Li4Co3Sn5O16 [Cm]
functional: PBE+U
highest spin moment of any atom: 3.070 μ_B

MoReS2Se2 [P-6m2], +1.5% (0001) biaxial strain
functional: LDA
density of states within about 0.2 eV of the Fermi energy: 0.598 states/eV per atom

CsPbClBr2 [P4/mmm]
functional: LDA
remark: without LO-TO splitting
maximum zone-center phonon frequency (no LO-TO splitting): 184 cm⁻¹

Li2TiWO6 [P4/m]
functional: PBE+U
cell volume per atom: 10.9 A^3/atom

PdZnAl6 [Pmmm], -1% uniaxial deformation along [100]
functional: GGA-PBEsol
maximum first-shell Pd–neighbour separation r_max: 2.832 angstrom
mean strain normal to the load axis: 0.397 %

K2WAgBr6 [Fm-3m]
functional: PET-OMat-S (machine-learned potential)
formation energy per atom: -0.96 eV atom⁻¹

ordered In0.5Al0.5Sb [P-4m2], +2% (110) biaxial strain
functional: revPBE
me*: 0.03 m_0

Ca2ScTaO6 [I4/m]
functional: GGA-PBE
remark: doubtful
hole effective mass (harmonic mean over directions): 0.815 m_0

Mg2Cu3Au [R-3m]
functional: LDA
density: 8.278 g cm⁻³
mean distance to the closest neighbouring atom: 2.597 angstrom
lattice constant a: 4.864 angstrom
avg. NN distance at the Au site (6 neighbors): 2.556 angstrom

Ga7P2As5 [R3m]
functional: PET-OMAD-S (machine-learned potential)
incompressibility: 67 GPa

ordered In0.5Ga0.5P0.5As0.5 [Cm], -0.75% (001) biaxial strain
functional: PBEsol+D3
cell volume per atom: 23.8 A^3/atom

AgF [Pm-3m], +1% biaxial strain in the (001) plane
functional: PET-OMat-S (machine-learned potential)
remark: without LO-TO splitting
maximum zone-center phonon frequency (no LO-TO splitting): 120 cm⁻¹
experiment: unstrained AgF (Fm-3m): zone-centre TO phonon = 176 cm⁻¹ (low temperature)

Nb2O2F3 [C2/c], +3% (001) biaxial strain
functional: GGA-PBEsol
remark: doubtful
density of states within about 0.4 eV of the Fermi energy: 0.401 states/eV per atom
strain-induced change in total energy: 12.54 meV atom⁻¹

YAlN2 [R-3m]
functional: HSE06@PBE
computed Eg: 1.86 eV

NbZr2O6 [Immm], -0.8% (001) biaxial strain
functional: GGA-PBE
lattice constant a: 3.568 angstrom
unit cell dimension b: 5.023 angstrom
cell parameter along the c axis: 10.89 angstrom
density: 6.323 g cm⁻³
mean distance to the closest neighbouring atom: 2.178 angstrom
shortest O–X distance (X in the first shell): 2.165 angstrom

In2GaP3 [I-4m2]
functional: PBEsol+D3
remark: without LO-TO splitting
maximum zone-center phonon frequency (no LO-TO splitting): 355 cm⁻¹

FePtPdNi [P2/m], +3% uniaxial deformation along [100]
functional: r²SCAN+rVV10
computed Eg: 0.00 eV

Ge2ScSbTe5 [Cm]
functional: PET-OMat-S (machine-learned potential)
remark: without LO-TO splitting
maximum zone-center phonon frequency (no LO-TO splitting): 197 cm⁻¹

NiAl2O4 [Fd-3m], +0.75% uniaxial strain along [110]
functional: GGA-PBEsol
computed Eg: 0.00 eV
experiment: unstrained NiAl2O4 (spinel, Fd-3m): optical gap = 3.34 eV (ceramic, 298 K, UV-Vis absorption)

ordered TaNbCTe0.5S0.5 [Pmm2], +1% uniaxial deformation along [010]
functional: RPBE
density of states within about 0.2 eV of the Fermi energy: 0.431 states/eV per atom
σ (uniaxial, tension positive): 2.835 GPa

ordered Ga0.5Al0.5P [P3m1]
functional: PET-OMat-S (machine-learned potential)
cell volume per atom: 20.9 A^3/atom

ScAg3C [Pm-3m]
functional: GGA-PBEsol
cell volume per atom: 15.9 A^3/atom

PrHg2 [P6/mmm]
functional: r²SCAN
remark: not the ground state
cell volume per atom: 25.9 A^3/atom

GaAl2Sb3 [Imm2]
functional: HSE
computed Eg: 1.61 eV

NbWCN [Pmma], -1.5% (001) biaxial strain
functional: r²SCAN
lattice constant a: 5.464 angstrom
unit cell dimension b: 2.916 angstrom
cell parameter along the c axis: 5.171 angstrom
density: 12.20 g cm⁻³
mean distance to the closest neighbouring atom: 2.158 angstrom
shortest W–X distance (X in the first shell): 2.146 angstrom

ordered Cd2MnSe1.5Te1.5 [Pm], -3.6% (001) biaxial strain
functional: r²SCAN
computed Eg: 0.50 eV

ordered AlSe0.5S0.5 [P3m1], -0.8% (0001) biaxial strain
functional: LDA
strain-induced change in total energy: 1.372 meV atom⁻¹
mean in-plane normal stress in the tension-positive convention: -1.075 GPa

TiNbAl6 [C2/m]
functional: PET-OMat-S (machine-learned potential)
formation energy per atom: -0.41 eV atom⁻¹

MgGeN2 [R3m]
functional: GW (G0W0@PBE)
computed smallest direct gap: 1.341 eV
experiment: MgGeN2 (Pna21): band gap = 4.28 eV (film, optical transmittance)

AlN (aluminium nitride) [Fm-3m], +2% uniaxial deformation along [111]
functional: SevenNet-l3i5 (machine-learned potential)
cell volume per atom: 8.5 A^3/atom
experiment: unstrained AlN (P63mc): volume = 10.43 Å³/atom (diffraction)

HfSe2 (hafnium(IV) selenide), 2D sheet
functional: WC
computed smallest direct gap: 1.386 eV

ZnSnS3 [P3m1], initial symmetry P3m1
functional: PBE+D3(BJ)
hole effective mass (harmonic mean over directions): 0.407 m_0
isotropic shear modulus μ (Hill approximation): 17.86 GPa
VRH Young's modulus: 44.19 GPa
single-crystal elastic constant C11: 101.2 GPa
single-crystal elastic constant C12: 20.71 GPa